Computed values

trigonal Ga₂InLuO₆ (P3̄m1), -1% biaxial strain in the (0001) plane; DFT-PBEsol; wavenumber of the lowest-lying optical phonon at the Brillouin zone centre (negative if imaginary) 76.94 cm⁻¹
HgZnTe2 (R3m); DFT (LDA) (remark: doubtful); Voigt–Reuss–Hill shear modulus 18.09 GPa; E_VRH 48.36 GPa; elastic stiffness coefficient c11 75.94 GPa; elastic stiffness coefficient c12 37.73 GPa; elastic stiffness coefficient c13 33.14 GPa; elastic stiffness coefficient c33 85.54 GPa
rhombohedral Sn₂CuAu (R3̄), +2% biaxial strain in the (0001) plane; PBE+D3(BJ); calculated band gap 0.00 eV
27R-SiC (R3m), +2.4% biaxial strain in the (0001) plane, other dimensions held; DFT-PBEsol; hole conductivity effective mass (directional harmonic mean) 0.506 mₑ; elastic strain energy 21.32 meV/atom; average of the two in-plane principal stresses (tension taken as positive) 13.13 GPa [measured: unstrained SiC (6H, P63mc): hole mass 1 m_e]
hexagonal tin(IV) oxide (P6₂22); PBE+D3(BJ) (remark: doubtful: it includes the strain energy of another functional's geometry); heat of formation -1.27 eV atom⁻¹ [measured: SnO2 (P42/mnm): formation enthalpy -580.8 kJ/mol (298 K, combustion calorimetry)]
monoclinic ordered PdTe₀.₅Se₁.₅ (P2₁), -1.5% biaxial strain in the (010) plane; DFT-PBEsol; volume per atom 20.3 Å3/atom
monoclinic MoW₂GeSi₅ (Cm), +3% biaxial strain in the (001) plane; DFT (LDA); average DOS within approximately ±0.2 eV of the Fermi level 0.144 states/eV per atom
triclinic ordered Sb₂Se₀.₅Te₂.₅ (P1), +3% biaxial strain in the (100) plane, other dimensions held; PBE+D3(BJ) (remark: doubtful: it relaxed to a cell whose proportions differ from the given one's by over 8%); elastic strain energy 13.40 meV/atom; average of the two in-plane principal stresses (tension taken as positive) 2.095 GPa
hexagonal tungsten monophosphide (P6̄m2); DFT (LDA); average DOS within approximately ±0.2 eV of the Fermi level 0.372 states/eV per atom; ⟨vF⟩ 6.949 10⁵ m/s; Voigt–Reuss–Hill shear modulus 155.8 GPa; E_VRH 391.0 GPa; elastic stiffness coefficient c11 404.2 GPa; elastic stiffness coefficient c12 149.3 GPa
trigonal SnZrS₂Se₂ (P3̄m1), on the lattice of ZrTiS2Se2; DFT-PBEsol; average DOS within approximately ±0.2 eV of the Fermi level 0.131 states/eV per atom
tetragonal In₃O₄Br (P4/mmm), at 8 GPa; DFT-PBEsol; a 3.759 angstrom; lattice parameter c 7.956 angstrom; crystallographic density Dx 7.212 g/cm³; avg. NN distance rNN 2.238 angstrom; shortest Br nearest-neighbour distance 3.227 angstrom; distance from bromine to the furthest atom in its first coordination sphere 3.978 angstrom
B2 RuTa (Pm-3m); SCAN; average DOS within approximately ±0.2 eV of the Fermi level 1.490 states/eV per atom; ⟨vF⟩ 3.515 10⁵ m/s
zinc-blende HgSe (F-43m); r2SCAN+rVV10; Voigt–Reuss–Hill shear modulus 12.54 GPa; E_VRH 34.89 GPa; elastic stiffness coefficient c11 61.89 GPa; elastic stiffness coefficient c12 49.24 GPa; elastic stiffness coefficient c44 19.77 GPa; Poisson's ratio (Hill) 0.391 [measured: shear modulus 14.8 GPa (isotropic average of measured elastic constants), C11 62.2 GPa (ultrasonic wave velocities), C12 44 GPa (cubic), C44 22.7 GPa (ultrasonic wave velocities), Poisson's ratio 0.361 (isotropic average of measured elastic constants)]
tetragonal SnZrCa₂O₆ (P4/mmm); MACE-MPA-0 (machine-learned potential) (remark: without LO-TO splitting); highest phonon wavenumber at q = 0 (without LO–TO splitting) 790 cm⁻¹
orthorhombic NiPtGeSi (Pmn2₁); MACE-MPA-0 (machine-learned potential); bulk elastic modulus 145 GPa
SnTiZrSe₆, 2D slab, +2.4% biaxial strain in its plane; hybrid DFT (HSE06); VBM depth below vacuum 6.40 eV
Ti2Mo3Ni (Cm), at 6 GPa; DFT-PBE; distance from molybdenum to the furthest atom in its first coordination sphere 3.013 angstrom; volumetric strain -3.025 %
hexagonal Ru₃LaSi₂ (P6/mmm), +2% biaxial strain in the (10-10) plane; DFT-PBE; average DOS within approximately ±0.2 eV of the Fermi level 0.971 states/eV per atom
rock-salt SnSe (Fm-3m); DFT-PBE; Voigt–Reuss–Hill shear modulus 29.22 GPa; E_VRH 73.04 GPa; elastic stiffness coefficient c11 123.5 GPa; elastic stiffness coefficient c12 11.24 GPa; elastic stiffness coefficient c44 18.26 GPa; Poisson's ratio (Hill) 0.250 [measured: SnSe (Pnma): shear modulus 9.7 GPa (ultrasonic pulse echo); SnSe (α, Pnma): Young's modulus 39 GPa, Poisson's ratio 0.22]
CdHgTe2 (P3m1); DFT (LDA); heat of formation -0.25 eV atom⁻¹
monoclinic ordered Ge₁.₅Si₁.₅N₄ (C2), -1.2% uniaxial strain along [001]; PET-OMat-S+D3(BJ) (machine-learned potential); volume per atom 10.4 Å3/atom
Li2RhGaO4 (P-3m1); WC; calculated direct gap Eg,dir 0.560 eV
orthorhombic Ni₅PdFeMn (Amm2), -1.2% uniaxial strain along [010]; MACE-MPA-0 (machine-learned potential); volume per atom 11.9 Å3/atom
hexagonal tungsten(VI) sulfide (P6/mmm), at 1 GPa; DFT-PBE; average DOS within approximately ±0.4 eV of the Fermi level 0.537 states/eV per atom
InGa3Al2P6 (Cm); MACE-MPA-0 (machine-learned potential); heat of formation -0.45 eV atom⁻¹
orthorhombic In₂NSb (Pmn2₁); DFT (r2SCAN); a 3.428 angstrom; lattice constant b 8.828 angstrom; lattice parameter c 5.953 angstrom; crystallographic density Dx 6.735 g/cm³; avg. NN distance rNN 2.355 angstrom
monoclinic GaIn₄BP₆ (Cm); DFT (r2SCAN); crystallographic density Dx 4.539 g/cm³; avg. NN distance rNN 2.338 angstrom; a 17.58 angstrom; lattice constant b 3.941 angstrom; lattice parameter c 7.865 angstrom; β angle of the conventional unit cell 103.0 degrees
monoclinic ordered Sn₀.₅Si₀.₅O₂ (C2); HSE06@PBE; calculated band gap 5.05 eV
monoclinic ordered Sn₀.₂Si₀.₈ (Cm), -0.5% biaxial strain in the (010) plane; DFT-PBE; elastic strain energy 0.602 meV/atom; average of the two in-plane principal stresses (tension taken as positive) -0.835 GPa
orthorhombic ordered Sn₀.₅Ge₀.₅Se (Cmc2₁), +0.8% biaxial strain in the (100) plane; DFT (LDA); calculated band gap 0.26 eV
tetragonal NiScLaO₄ (I4mm); LAK; net magnetic moment μ 0.27 Bohr magnetons per atom
hexagonal InBNP (P6̄m2); mBJ; calculated band gap 0.59 eV